DFT results

[DFT (PBEsol)] SrTiF6 (space group R-3m): V/N = 12.8 Å3/atom
[DFT (r2SCAN)] CaAu5In (space group I-4m2): V/N = 20.1 Å3/atom
[r2SCAN+rVV10] Li4RuH6 (space group Im-3m): V/N = 9.4 Å3/atom
[r2SCAN+rVV10] YZnAsO (space group P4/nmm): V/N = 17.0 Å3/atom
[r2SCAN+rVV10] RbBeSb (space group C2/m): V/N = 30.9 Å3/atom
[r2SCAN+rVV10] MnSnO3(OH) (space group Pc): V/N = 9.9 Å3/atom
[DFT (r2SCAN)] LiNiSn (space group Cmcm): V/N = 15.8 Å3/atom
[DFT (PBE)] Tm4Pt7Al6 (space group Im-3m): V/N = 17.8 Å3/atom
[r2SCAN+rVV10] PaOF3 (space group P3): V/N = 19.6 Å3/atom
[r2SCAN+U] Ra2TiReO6 (space group P4mm): V/N = 13.5 Å3/atom
[DFT (PBE)] BaTa2O6 (space group P63/mcm): V/N = 16.0 Å3/atom
[DFT (r2SCAN)] LiLaS2 (space group P212121): V/N = 24.4 Å3/atom
[DFT (PBE)] YMgAl (space group Imma): V/N = 22.8 Å3/atom
[vdW-DF3-opt2] demicheleite-(I) (BiSI) (space group Pnma): V/N = 30.4 Å3/atom; vs experiment: volume 29.62 Å³/atom (diffraction)
[r2SCAN+rVV10] Cs2PtBi2 (space group Cmcm): V/N = 44.0 Å3/atom
[r2SCAN+rVV10] TlCdBr3 (space group Cmcm): V/N = 29.6 Å3/atom; vs experiment: TlCdBr3 (Pnma): volume 29.86 Å³/atom (diffraction)
[DFT (r2SCAN)] GdZnSn (space group P3m1): V/N = 23.9 Å3/atom
[DFT (r2SCAN)] ZnBeS2 (space group F-43m): V/N = 17.0 Å3/atom
[DFT (r2SCAN)] LiCr5Se8 (space group R3m): V/N = 21.1 Å3/atom
[DFT (PBE)] Tm3NiGe4 (space group R3): V/N = 20.6 Å3/atom
[DFT (PBE)] K3LuCl6 (space group P21/c): V/N = 31.8 Å3/atom
[DFT (r2SCAN)] NaFeN (space group P4/nmm): V/N = 11.9 Å3/atom
[r2SCAN+U+rVV10] Mn2O3 (space group C2/c): V/N = 10.3 Å3/atom; vs experiment: Mn2O3 (Ia-3): volume 10.43 Å³/atom (diffraction)
[DFT (r2SCAN)] SiPO3N (space group R3): V/N = 17.9 Å3/atom